When C54-titanium disilicide is calculated with rev-vdW-DF2, the E_form is -0.54 eV atom⁻¹. In experiments on it, the formation enthalpy is -160 kJ/mol (mass spectrometry).
When nitrogen replacing oxygen adjacent to carbon replacing oxygen in α-alumina (space group No. 167) (charge 0, spin 1/2, about C1 symmetry, nucleus: Al with 5 O at 1.85 to 2.06 Å, 2.38 Å from the atom with the most spin) is calculated with PBEsol on HSE06 geometries (remark: the isotropic part lacks core polarization), the isotropic component of the aluminum-27 hyperfine interaction is 46.5 MHz and the ²⁷Al dipolar hyperfine coupling b (A∥ = a_iso + 2b) is 7.09 MHz.
We ran r²SCAN on r²SCAN+rVV10 geometries on a freestanding (001)-oriented tetragonal Hf0.5Zr0.5O2 (P42/nmc) thin film with a thickness of 6 cation layers (indexed using lattice parameters 3.6, 3.6 and 5.2 Å, alternating planes of hafnium and zirconium, uptake of 1 HCl per 26 Å² cell on each face) (remark: not checked against measurements; the film left that phase as it relaxed, and what it became depends on the search; sensitive to the arrangement of H) and found that its magnitude of the vacuum-level step across the film is 0.00 eV.
We ran PBEsol on wurtzite-type GaN with calcium substituted on 8.33% and tantalum on 4.17% of the cation sites (unstressed, one Ga42Ca4Ta2N48 SQS, uniform polarity inversion across the flat-layer hexagonal state) (remark: the same calculation in r2SCAN+rVV10 missed its lab check; real films switch at far lower fields) and found that its Ec (intrinsic, max. path slope, forward) is 31.5 MV/cm and its theoretical intrinsic coercivity from the steepest slope of the polarization-reversal path, backward is 32.4 MV/cm.
We ran PBE0-D3(BJ)//ωB97X-D3(BJ) on the gas-phase dissociative ionization e⁻ + ZnCl(OtBu) → Zn(OtBu) + Cl⁺ + 2 e⁻ (remark: not checked against measurements) and found that its thermodynamic energy threshold E_thr at 0 K is 17.41 eV.
We ran r²SCAN on an O atom (bonded to 2 Ga and 1 Zn; 3.45 Å from the defect) at an O vacancy (charge +2; the missing O was bonded to 2 Ga and 1 Zn; nearest metals Ga at 1.8 Å, Ga at 2.0 Å, Zn at 2.3 Å, Zn at 3.0 Å and Zn at 3.7 Å) in a-InGaZnO4 at a low density of 5.24 g/cm³ (remark: such values missed their lab check; a learned potential made the glass; includes a lasting rearrangement of the glass) and found that its oxygen-17 quadrupolar coupling C_Q is -5.31 MHz and its asymmetry ηQ of the quadrupole coupling tensor is 0.73.
When the gas-phase dissociative ionization e⁻ + ScH(vinyl)2 → Sc(vinyl)2⁺ + H + 2 e⁻ is calculated with PBE0-D3(BJ)//ωB97X-D3(BJ) (remark: not checked against measurements), the thermodynamic energy threshold E_thr at 0 K is 8.55 eV.
We ran r²SCAN+rVV10 with HSE06 band edges on barium replacing molybdenum in 2H-molybdenum disulfide (space group No. 194) (remark: a charge may not be stable; a further charge may be stable) and found that its q_max (stable charge states) is 1 e and its minimum stable charge state is -2 e.
When rock salt Al0.75Sc0.25N with Ge on 12.5% of the cation sites and compensating vacancies on 4.17% of the cation sites (stress-free, one quasi-random Al28Sc12Ge6N48 cell) is calculated with r²SCAN+rVV10, the effective number of nearest neighbors of N is 5.5 and the d_mean(N), bond length is 2.069 Å.
We ran ωB97M-V//ωB97X-D3(BJ) on the gas-phase dissociation GaCl(NMe2)⁺ → GaCl⁺ + NMe2 (remark: not checked against measurements) and found that its E_diss at 0 K is 3.45 eV.
When the reaction SnCl2(g) → SnCl2* (addition to dangling bonds; the Sn atom bridges the two sites) at two bonded surface atoms (bare Si and bare Si) on otherwise hydrogen-covered silicon (110) surface (1.25 nm² simulation cell) is calculated with r²SCAN+rVV10, the difference in zero-point energy between the transition state and the adsorbed state is 0.00 eV, the zero-point correction to ETS, with the separated reactants as the zero of energy is 0.02 eV and the ZPE correction to the reaction energy, separated reactants → product is 0.05 eV.
When the reaction Ru(EtCp)2 → Ru(EtCp)* + EtCp* (Ru(EtCp)2 = bis(ethylcyclopentadienyl)ruthenium) at a full inhibitor layer of benzotriazole (bound by benzotriazole → C6H4N3* + ½ H2; 4.7 per nm²) on bare Cu(111) (1.48 nm² cell, gas at 10 Pa) is calculated with transition-state theory on r²SCAN+rVV10 (remark: not checked against measurements; a surface atom is drawn up, over an unknown barrier; from a constrained structure, not a true saddle; the final products' energy is unknown; with estimated vibrations), the log10 of the net turnover frequency in s⁻¹ at 150 °C, neglecting competing reactions is -47.2, the log10 of the net turnover frequency in s⁻¹ at 250 °C, neglecting competing reactions is -38.3 and the log10 of the net turnover frequency in s⁻¹ at 350 °C, neglecting competing reactions is -32.2.
We ran PBE0-D3(BJ) on r²SCAN+rVV10 geometries on one CH4 molecule in amorphous SiO2 of low density (at one cell's bottleneck, in a ring of 8 Si and 8 O atoms, centred 2.62 Å from the nearest atom of the undisturbed glass, closest contact H to O 2.31 Å) (remark: not checked against measurements; the glass is a bond-switching model) and found that its Ea for permeation (highest transition state on the easiest route through the glass vs. the free gas) is 0.09 eV and its diffusion activation energy ED (maximum along the most favourable pathway through the glass, measured from the most stable site) is 0.45 eV.
When PH3 on the Ni/Si-terminated (111) surface of NiSi is calculated with detailed balance with unit sticking on r²SCAN+rVV10//rev-vdW-DF2 (remark: the same calculation in rev-vdW-DF2 missed its lab check on binding energies), the log10 k_des(200 °C) in s⁻¹ is 6.7, the log10 k_des(300 °C) in s⁻¹ is 8.2 and the log10 k_des(400 °C) in s⁻¹ is 9.3.
When a 3-layer MoSe2 slab with the stacking sequence AbA BcB CbC (sites labeled bottom to top, uppercase for anions and lowercase for cations) is calculated with r²SCAN+rVV10 (remark: not checked against measurements), the zone-center VBM energy with the top-side vacuum level set to zero is -5.291 eV, the contribution of layer 1 from the bottom to the valence band maximum is 18 %, the contribution of layer 2 from the bottom to the valence band maximum is 60 %, the contribution of layer 3 from the bottom to the valence band maximum is 22 %, the E_CBM at wave vector 0.56 × ΓK w.r.t. the vacuum above the top surface is -4.096 eV and the projected weight of the lowest-energy conduction band state on layer 1 from the bottom is 29 %.
We ran scalar-relativistic LDA on an isolated neutral Ar–Ta atom pair (lowest state found, referenced to the free atoms) (remark: not checked against measurements) and found that its interatomic potential at 0.7 Å is 569.6 eV, its interatomic potential at 0.8 Å is 347.3 eV and its interatomic potential at 0.9 Å is 215.4 eV.
We ran ωB97M-V//PBE0-D3(BJ) on the gas-phase reaction [In(iBu)3]2 → 2 In(iBu)3 (remark: the dimer is a loose pair) and found that its dissociation enthalpy at 298 K is 54.9 kJ mol⁻¹, its Gibbs free energy of reaction at 298 K and 1 bar is -12 kJ mol⁻¹, its Gibbs free energy of reaction at 500 K and 1 bar is -61 kJ mol⁻¹ and its Gibbs free energy of reaction at 700 K and 1 bar is -109 kJ mol⁻¹.
We ran r²SCAN ΔSCF on r²SCAN+rVV10 geometries on an O atom (in CO; bonded to C) of reacted Cr(CO)6 (split into C5CrO5 (on Ru) and CO (on Ru)) on Ru(0001) with a quarter monolayer of atomic oxygen adsorbed at hcp hollows in a (2×2) arrangement (areal coverage of 0.99 per square nanometer) (remark: its lab check passed, but had no case like this; other products may be lower) and found that its EB(O 1s) (EF = 0, calibrated to one experimental line) is 531.74 eV.
When CH3CH(CH3)CH3 on the Hf/N-terminated (100) surface of HfN is calculated with optB88-vdW//rev-vdW-DF2 (remark: the same calculation in rev-vdW-DF2 missed its lab check on binding energies; the program warned about an electronic state), the harmonic Gibbs free energy of adsorption at 10 Pa and 200 °C is 0.61 eV, the harmonic Gibbs free energy of adsorption at 10 Pa and 300 °C is 0.84 eV and the harmonic Gibbs free energy of adsorption at 10 Pa and 400 °C is 1.06 eV.
We ran PBE0-D3(BJ)//ωB97X-D3(BJ) on the gas-phase protolysis WH2Cp2 + N2H4 → WH(NH2NH)Cp2 + H2 (remark: the same calculation in ωB97M-V missed its lab check on activation energies) and found that its ΔH‡ (298 K, singlet path, vs. separated reactants) is 243.7 kJ mol⁻¹.
We ran PBEsol on monoclinic (P21/c) HfO2 with Al on 3.12% of cation sites and F on 1.56% of anion sites (zero pressure, one Hf31AlO63F SQS) (remark: not checked against measurements) and found that its orientationally averaged ε∞ is 4.87.
When an H atom (neighbours In at 2.02 Å (which has 5 O), In at 2.03 Å (4 O); nearest O at 2.48 and 2.77 Å) at interstitial H (charge -1; as H on metal; nearest metals In at 2.0 Å, In at 2.0 Å, Zn at 2.4 Å, Zn at 2.8 Å and In at 3.6 Å) in a-InGaZnO (In:Ga:Zn = 5:1:3) is calculated with LAK on r²SCAN geometries (remark: such values missed their lab check, which had only other elements; a learned potential made the glass; usually not the lowest form at this charge; the sign means little, as η is near 1), the C_Q(²H) is -0.025 MHz and the asymmetry ηQ of the quadrupole coupling tensor is 0.96.
We ran PBE0-D4//rev-vdW-DF2 on the Mn2(CO)10 crystal (crystal of discrete molecules packed in C2/c, 2 f.u. in the primitive cell) (remark: the same calculation in rev-vdW-DF2 missed its lab check on differences between like compounds; melting and decomposition are ignored; this method overstates metal-organics' vapor pressures, on average over tenfold) and found that its log10 VP (Pa, -50 °C) is -3.0, its log10 VP (Pa, 0 °C) is 0.6, its log10 VP (Pa, 25 °C) is 2.0, its log10 VP (Pa, 50 °C) is 3.1 and its sublimation point at 1 Torr is 301 K.
When solid Cu2(C11H23N2O)2 (C11H23N2O has SMILES CC(C)N=C([N-]C(C)C)OC(C)(C)C) (molecular crystal, orthorhombic, Pbca, Z = 4) is calculated with rev-vdW-DF2 (remark: this method missed its lab check on differences between like compounds; melting and decomposition are ignored; this method overstates metal-organics' vapor pressures, on average over tenfold; this functional's sublimation energies depend on the pseudopotentials), the log10 VP (Pa, 25 °C) is -7.2, the log10 VP (Pa, 125 °C) is -0.3, the log10 VP (Pa, 175 °C) is 2.0, the log10 VP (Pa, 225 °C) is 3.8 and the sublimation point at 1 Torr is 451 K.
We ran binary-encounter-Bethe (BEB) theory on Hartree-Fock orbitals with an ωB97M-V threshold on gaseous Si(SH)4 (name: tetrakis(sulfanyl)silane) (remark: not checked against measurements) and found that its total ionisation cross section σ_ion for 70 eV electrons is 18.2 Å², its total ionisation cross section σ_ion for 100 eV electrons is 17.0 Å², its total ionisation cross section σ_ion for 200 eV electrons is 12.7 Å², its total ionisation cross section σ_ion for 500 eV electrons is 7.08 Å² and its total ionisation cross section σ_ion for 1000 eV electrons is 4.20 Å².
When an isolated pair of neutral P and Re atoms (lowest electronic state found, relative to the separate atoms) is calculated with scalar-relativistic PBE0 (remark: not checked against measurements), the interatomic potential at 0.6 Å is 862.6 eV, the interatomic potential at 0.7 Å is 509.7 eV and the interatomic potential at 0.8 Å is 313.5 eV.
We ran HSE06 at r²SCAN's lattice on hydrogen in an interstitial position adjacent to hydrogen in an interstitial position in hafnon (hafnium silicate) (charge -2, C2 symmetry, local vibrational mode: the 2nd highest of 4, shared by the defect's H and H) and found that its harmonic wavenumber ν̃ is 2032 1/cm.
When aqueous SiF3-SnH3 (before any attack on the bond shown by the dash) is calculated with B3LYP-D4/C-PCM, the interatomic distance r(Si-Sn) for the bond to the departing group is 2.579 Å.
When an O atom (neighbours In at 2.08 Å (which has 6 O), In at 2.13 Å (5 O), In at 2.14 Å (6 O), In at 2.55 Å (6 O); 2.46 Å from the defect) at interstitial H (charge -1; as H on metal; nearest metals In at 1.9 Å, In at 2.0 Å, Ga at 2.8 Å, Ga at 3.0 Å and In at 3.3 Å) in a-InGaZnO (In:Ga:Zn = 2:2:1) is calculated with r²SCAN (remark: such values missed their lab check; a learned potential made the glass; usually not the lowest form at this charge), the oxygen-17 quadrupolar coupling C_Q is 2.88 MHz and the asymmetry ηQ of the quadrupole coupling tensor is 0.21.
We ran r²SCAN+rVV10//rev-vdW-DF2 on the ring-opening step cyclo[C(CH3)(O)CHCHCHCH]* -> CH3C(O)CHCHCHCH* on the Ir(111) surface (remark: the same calculation in rev-vdW-DF2 missed its lab check) and found that its activation energy from the adsorbed reactant is 0.77 eV.
When bis(acetylacetonato)dioxomolybdenum adsorbed on model native oxide of W: a-WO3, 4.1 OH nm⁻² (1.46 nm² periodic slab model) is calculated with r²SCAN+rVV10 (remark: not checked against measurements; one patch of a glass that a learned potential made), the molecular ΔE_ads (negative for binding) is -1.51 eV.
We ran rev-vdW-DF2 on MeSH adsorbed on bare Mo(110) (coverage 0.89 per nm², intact) (remark: at best metastable, as a reacted form is lower in r2SCAN+rVV10) and found that its minimum S-Mo distance between adsorbate S and surface Mo is 2.44 Å.